First-principles data

Hg₂SeTe (P3m1, no. 156), using the Cd₂SeTe cell parameters by PBE -> lowest optical-branch frequency at the BZ center (negative for an imaginary mode) 16.57 cm-1
GaScO3 (P3m1) by PBE+D3(BJ) -> Voigt–Reuss–Hill shear modulus 52.34 GPa, Young's modulus E in the Hill approximation 131.8 GPa, second-order elastic constant C11 290.8 GPa, second-order elastic constant C12 106.6 GPa, second-order elastic constant C13 45.83 GPa
LaMn₄Ga₈ (I4/mmm, no. 139) by PET-OMat-S (machine-learned potential) -> cell volume per atom 16.1 Å^3/atom
In₂GaAlO₆ (P6̄m2, no. 187), +2.4% strain applied along the [0001] axis by PBEsol -> electron effective mass m* 0.23 m_0
RhAuPb₄ (I422, no. 97), +1.6% strain applied along the [110] axis by PBEsol -> density of states within about 0.2 eV of the Fermi energy 0.520 states/eV per atom, energy relative to the unstrained structure 1.057 meV atom⁻¹, applied uniaxial stress (σ > 0 for tension) 0.932 GPa
BC2N (P2221), -0.8% biaxial strain in the (010) plane by PBE (remark: without LO-TO splitting) -> highest phonon wavenumber at q = 0 (without LO–TO splitting) 1240 cm-1
Sn3S2Se4 (R3), at 1.5 GPa by HSE06@PBE -> theoretical direct band gap 1.453 eV
InGa₃O₆ (Cm, no. 8), -3% strain applied along the [001] axis by PET-OMat-S (machine-learned potential) -> cell volume per atom 11.8 Å^3/atom
InSb-I, +0.8% strain applied along the [111] axis by PBEsol -> a 6.532 Å, crystallographic density D_x 5.639 g cm⁻³, mean NN distance 2.826 Å, shortest bond length from In to its first coordination sphere 2.826 Å, maximum first-shell In–neighbour separation r_max 2.834 Å, mean transverse normal strain -0.194 % [experiment: unstrained InSb (F-43m): a = 6.46 Å; unstrained InSb (zincblende, F-43m): density = 5.7751 g/cm³ (300 K)]
CdHgI₄ (C2/m, no. 12) by PBE+D3(BJ) (remark: doubtful) -> hole eff. mass (directional harmonic avg.) 0.753 m_0
Ge₂SSe (Pmn2₁, no. 31), -1.2% (010) biaxial strain by GW (G₀W₀@PBE) -> theoretical band gap 0.78 eV [experiment: unstrained Ge2SSe (alloy, Pnma): band gap = 1.38 eV (polarised absorption and photoreflectance)]
CaZnGeSb₂ (P6̄m2, no. 187) by r2SCAN -> a 4.332 Å, unit cell dimension c 17.87 Å, crystallographic density D_x 4.823 g cm⁻³, mean NN distance 2.794 Å
PtAu (P4/mmm, no. 123) by PET-OMAD-S (machine-learned potential) -> cell volume per atom 15.9 Å^3/atom
clausthalite (PbSe) by r2SCAN (remark: without LO-TO splitting) -> highest phonon wavenumber at q = 0 (without LO–TO splitting) 32 cm-1 [experiment: zone-centre TO phonon = 44 cm⁻¹ (NaCl type, 77 K)]
Ge₃SnI₈ (P3m1, no. 156) by rev-vdW-DF2 -> crystallographic density D_x 5.074 g cm⁻³, mean NN distance 3.066 Å, a 4.290 Å, unit cell dimension c 27.75 Å, average distance from the Ge site to its 6 nearest neighbors 3.029 Å
CdInGaSe₄ (I4̄, no. 82), -4.5% (110) biaxial strain by PBE+SOC -> theoretical direct band gap 0.914 eV